Calculated properties

With r2SCAN+rVV10, we obtain for a neutral Ta-on-W antisite in TaNb2W4Al in P4/mmm (32-atom host supercell) a density of electronic states g(E) within roughly 0.4 eV on either side of the Fermi level of 0.786 states/eV per atom.

Calculations on a Zn-on-Ga substitution (next to 4 Sb) in In2Ga4P3Sb3 in Pmm2 (1-in-8 replacement) with WC yield a density of electronic states g(E) within roughly 0.4 eV on either side of the Fermi level of 0.109 states/eV per atom.

With DFT (LDA), we obtain for a Zr-on-Hf substitution (next to 3 C and 3 N) in Hf2CN in R-3m (x_Zr = 25%) a density of electronic states g(E) within roughly 0.4 eV on either side of the Fermi level of 0.243 states/eV per atom.

As measured, Sn (Fd-3m) has a C11 of 69 GPa (inelastic neutron scattering), a C12 of 29.3 GPa (gray tin, 300 K) and a C44 of 36.2 GPa (gray tin, 300 K). As measured, Sn (I41/amd) has a Young's modulus of 50 GPa (293 K, annealed). As measured, Sn (β-Sn (white), I41/amd) has a shear modulus of 19.9 GPa. With DFT-PBE, we obtain for α-Sn in Fd-3m a density of electronic states g(E) within roughly 0.4 eV on either side of the Fermi level of 0.106 states/eV per atom, a Voigt–Reuss–Hill shear modulus of 20.54 GPa, an isotropic Young's modulus in the Voigt–Reuss–Hill (VRH) scheme of 51.74 GPa, an elastic constant C11 of 55.14 GPa, an elastic constant C12 of 26.24 GPa and an elastic constant C44 of 25.99 GPa.